Cu2IrO5 [C2/c, no. 15], (1 0 0) face by DFT (r2SCAN) => work function Φ 6.06 eV
GdMnAl4 [Cmcm] by DFT (r2SCAN) => average energy of a set of vacancies 1.10 eV
scheelite ScVO4 by QSGW => theoretical energy gap 4.94 eV; vs experimental value: ScVO4 (I41/amd): optical gap 3.49 eV (77 K, lowest band of the luminescence excitation spectrum)
Fe5Ge2 [C2/m, no. 12] by DFT (r2SCAN) => maximum local moment m_max 2.74 μB, magnetization 1.75 T, Fermi-level spin polarization magnitude 39 %, energy change from FM to the most stable non-FM ordering 73 meV per magnetic atom
pre-perovskite PbTiO3, v_{O}× defect by r2SCAN+U => net magnetic moment of the vacancy supercell relative to the pristine supercell 0.00 μB
MnPdGe [Pnma] by DFT (r2SCAN) => theoretical density 8.38 g/cc, energy relative to competing phases 21 meV atom⁻¹, cohesive energy (E_coh) 4.12 eV/atom, density of states at the Fermi level 0.46 per eV per atom
Ag8Hg3Ge4MoO16 [C2, no. 5], (1 1 -1) face by DFT (r2SCAN) (remark: perhaps lowered by a distortion) => surface energy per unit area 0.29 J/m^2
Y3GaC [Pm-3m, no. 221], (2 1 0) face by r2SCAN+rVV10 => surface energy per unit area 1.59 J/m^2
LiTi3N4 [Cmmm, no. 65] by DFT (r2SCAN) => magnetization M 0.00 μ_B/atom
Co2Si [Amm2, no. 38] by DFT (r2SCAN) => modulus of rigidity (G) 99 GPa, Young's modulus (Y) 258 GPa; vs experimental value: Co2Si (Pnma): Young's modulus 150 GPa
kappa-Hf9W4Fe by DFT (r2SCAN) => theoretical energy gap 0.00 eV
antiperovskite Ca3SnO [Pm-3m] by r2SCANh => magnetization M 0.00 μ_B/atom